With GFN1-xTB (tight binding), we obtain for PbGeSi6 (P3m1, no. 156) a mean density of states in a window of roughly ±0.2 eV centred on EF of 0.220 states/eV per atom, a GH of 25.96 GPa, an E_Hill of 68.70 GPa, a c11 of 99.00 GPa, a c12 of 48.03 GPa and a c13 of 41.12 GPa.
With PBE, we obtain for Pb3ZrTi2O9 (P4/mmm, no. 123) a computed direct gap Eg,dir of 1.663 eV.
Calculations on NbW2Mo (P2/m, no. 10) with SevenNet-0 (machine-learned potential) yield a frequency of the lowest Γ-point optical mode (negative values denote imaginary frequencies) of 75.66 cm⁻¹.
With PBEsol, we obtain for Mn2Fe5Ni (Amm2, no. 38) an E_form of 0.11 eV per atom.
With PBEsol, we obtain for barium metastannate (Cmmm, no. 65) (on the lattice of PbSnO3) (remark: doubtful) a computed electronic band gap of 1.11 eV. Experimentally, unstrained BaSnO3 (Pm-3m) has a band gap of 3.0 eV.
With HSE06@PBE, we obtain for a two-dimensional crystal of germanium(II) sulfide (+1.5% biaxial strain in its plane) a computed direct gap Eg,dir of 2.755 eV.
With PBEsol, we obtain for Cu6TaNbTe8 (P-42m) (+0.8% biaxial strain in the (110) plane) a volume per atom of 25.4 Å3/atom.
With SevenNet-l3i5 (machine-learned potential), we obtain for ordered Ge0.25Si0.75O2 (Pmmm, no. 47) (+2.25% shear strain between [001] and [100]) (remark: without LO-TO splitting) a maximum zone-center phonon frequency (no LO-TO splitting) of 902 cm⁻¹.
Calculations on a two-dimensional crystal of molybdenum(IV) selenide with Stillinger-Weber (force field) (remark: without LO-TO splitting) yield a maximum zone-center phonon frequency (no LO-TO splitting) of 403 cm⁻¹.
Calculations on tetragonal perovskite potassium metaniobate (-2.25% uniaxial strain along [110]) with PBEsol yield a volume per atom of 12.7 Å3/atom. Measurements on unstrained KNbO3 (P4mm) find a volume of 12.98 Å³/atom (diffraction).
With LAK, we obtain for SrPbTi2O6 (P4/mmm, no. 123) a volume per atom of 12.4 Å3/atom.
With PBEsol, we obtain for CdMgGa4O8 (F-43m, no. 216) a lattice parameter a of 8.511 Å, a density of 5.857 g/cc, an average nearest-neighbor distance of 2.009 Å, a shortest O nearest-neighbour distance of 1.993 Å and a longest O bond length in the first coordination shell of 2.104 Å.
Calculations on Hf2Ni3Si4 (Cmce) (+3% biaxial strain in the (001) plane) with r²SCAN yield a volume per atom of 13.8 Å3/atom.
With LDA, we obtain for ordered Si0.5Ge0.5 (Ama2, no. 40) (+0.8% uniaxial strain along [100]) an E_strained − E_unstrained of 0.632 meV/atom and a uniaxial stress (+ tensile, − compressive) of 1.225 GPa.
Calculations on zinc-blende indium mononitride with PBEsol yield a volume per atom of 15.5 Å3/atom. Experiment gives InN (P63mc) a volume of 15.39 Å³/atom (diffraction).
Calculations on GeZrO4 (Pmmn, no. 59) with PBE yield an E_form of -2.29 eV per atom.
With PET-OMAD-S (machine-learned potential), we obtain for Zr2MoN3 (P-3m1, no. 164) (-1% biaxial strain in the (0001) plane) a volume per atom of 11.0 Å3/atom.
With PBEsol, we obtain for Mn2Rh3Ni3 (P-4m2, no. 115) a magnetic moment per atom of 0.80 μB per atom.
With rVV10, we obtain for Hf4S2Se3Te3 (P3m1, no. 156) (on the lattice of Ti4S2Se3Te3) a mean density of states in a window of roughly ±0.4 eV centred on EF of 0.539 states/eV per atom.
Calculations on Zr2CN (P-3m1, no. 164) with r²SCAN yield a mean density of states in a window of roughly ±0.4 eV centred on EF of 0.220 states/eV per atom and a relative energy E_rel (reference: P3m1 ordering) of 19.19 meV/atom.
With PBEsol, we obtain for AuIn3 (Pm-3n, no. 223) (on the lattice of AuTl3) a mean density of states in a window of roughly ±0.2 eV centred on EF of 0.396 states/eV per atom.
Calculations on boron monoarsenide (P6_3/mmc, no. 194) with rev-vdW-DF2 yield a lattice parameter a of 3.389 Å, a c-axis lattice parameter of 7.324 Å, a density of 3.909 g/cc, an average nearest-neighbor distance of 1.957 Å, a shortest B nearest-neighbour distance of 1.957 Å and a longest B bond length in the first coordination shell of 1.957 Å. In experiments on BAs (zincblende, F-43m), the density is 5.22 g/cm³ (300 K).
With r²SCAN, we obtain for zinc-blende HgSe (F-43m) (-1.2% biaxial strain in the (001) plane) a density of 7.865 g/cc, an average nearest-neighbor distance of 2.677 Å, a shortest Se nearest-neighbour distance of 2.677 Å, a longest Se bond length in the first coordination shell of 2.677 Å and a relative change in the (001) interplanar spacing of 1.825 %. In experiments on unstrained HgSe (cubic, F-43m), the density is 8.21 g/cm³ (298 K).
With LDA (VWN), we obtain for MnPtAgPb (F-43m, no. 216) a magnetic moment per atom of 1.05 μB per atom.